Crystal & Symmetry & Case & Method & Result & measured \\
\hline
CsNbO3 & P4mm & - & MACE-MPA-0 (machine-learned potential) & min. optical phonon freq. at Γ (imag. as negative) 74.65 cm^-1 & - \\
CuGaSTe & Pm & - & PET-OMat-S (machine-learned potential) & min. optical phonon freq. at Γ (imag. as negative) 40.33 cm^-1 & - \\
lithium chloride (LiCl) & #186 & - & PBEsol & min. optical phonon freq. at Γ (imag. as negative) 72.37 cm^-1; direction-averaged optical dielectric constant 2.540; isotropically averaged refractive index n(λ → ∞) 1.594; refractive index difference n_e − n_o 0.009 & LiCl (Fm-3m): electronic permittivity 2.75, refractive index 1.662 (at 589.3 nm, immersion method) \\
delafossite YCuO2 & R-3m & +0.5% uniaxial strain along [0001] & PBEsol & min. optical phonon freq. at Γ (imag. as negative) 123.5 cm^-1; direction-averaged optical dielectric constant 5.023; isotropically averaged refractive index n(λ → ∞) 2.241; refractive index difference n_e − n_o -0.133 & - \\